{"formula": "hexagonal FeB2", "sg": "P6/mmm", "xc": "WC", "volume [Å³/atom]": 7, "experimental value": "volume = 8.12 Å³/atom (diffraction)"}
{"formula": "orthorhombic C6H2Br2N2O", "sg": "P2_12_12_1", "case": "under 1 GPa pressure", "xc": "SOGGA11", "calculated smallest direct gap [eV]": 1.993}
{"formula": "triclinic GaLiCl3Br", "sg": "P1", "xc": "HSE06+BSE", "binding energy of the lowest direct exciton [eV]": 2.137, "energy of the lowest bright exciton [eV]": 4.331, "refractive index at 589 nm with excitons": 1.800}
{"formula": "monoclinic Ti2NiTe4", "sg": "C2/m", "xc": "PET-OMat-S (machine-learned potential)", "lowest optical phonon at the zone centre (negative if imaginary) [cm⁻¹]": 59.00}
{"formula": "rhombohedral Hg3MgSTe3", "sg": "R3m", "xc": "SevenNet-0 (machine-learned potential)", "volume [Å³/atom]": 34}
{"formula": "CuFePb", "sg": "P4/nmm", "xc": "GGA-PBEsol", "density of states within about 0.2 eV of the Fermi level [states/eV per atom]": 0.603, "spin polarisation near the Fermi level [%]": -31.86, "shear modulus (Hill average) [GPa]": 36.65, "Young's modulus (Hill average) [GPa]": 97.43, "elastic constant C11 [GPa]": 135.5, "elastic constant C12 [GPa]": 107.6}
{"formula": "tetragonal FeMg4STe4", "sg": "I-4", "xc": "PET-OMat-S (machine-learned potential)", "remark": "without LO-TO splitting", "highest zone-center phonon [cm-1]": 302}
{"formula": "cubic Ni3Ta", "sg": "Pm-3m", "xc": "mBEEF", "density of states within about 0.2 eV of the Fermi level [states/eV per atom]": 1.922, "mean Fermi velocity [10⁵ m/s]": 1.446}
{"formula": "monoclinic CoAgI4", "sg": "C2", "xc": "GGA-PBEsol", "calculated band gap [eV]": 0.0}
{"formula": "monoclinic SbSc3Se6", "sg": "P2_1/m", "xc": "r²SCAN+D3(BJ)", "hole mass (harmonic mean over directions) [m_e]": 0.621}
{"formula": "orthorhombic MgCa2Te3", "sg": "Immm", "xc": "RS-DDH", "calculated smallest direct gap [eV]": 2.782}
{"formula": "monoclinic Sn2VS4Se2", "sg": "Cm", "case": "opposite spins on successive (001) layers", "xc": "r²SCAN+D3(BJ)", "volume [Å³/atom]": 23}
{"formula": "trigonal TiMgN2", "sg": "P3m1", "xc": "TASK", "remark": "doubtful", "hole mass (harmonic mean over directions) [m_e]": 0.520}
{"formula": "tetragonal Zn4FeTi5", "sg": "P4/mmm", "xc": "SevenNet-l3i5 (machine-learned potential)", "remark": "doubtful: it relaxed to a cell whose proportions differ from the given one's by over 8%", "shear modulus (Hill average) [GPa]": 34.99, "Young's modulus (Hill average) [GPa]": 95.71, "elastic constant C11 [GPa]": 147.5, "elastic constant C12 [GPa]": 105.2, "elastic constant C13 [GPa]": 110.8, "elastic constant C33 [GPa]": 138.6}
{"formula": "tetragonal PtIrCo6", "sg": "P4/mmm", "xc": "SevenNet-l3i5 (machine-learned potential)", "volume [Å³/atom]": 12}
{"formula": "La4TiTeSe2", "sg": "I4/mmm", "xc": "GGA-PBEsol", "magnetic moment [μB/atom]": 0.4}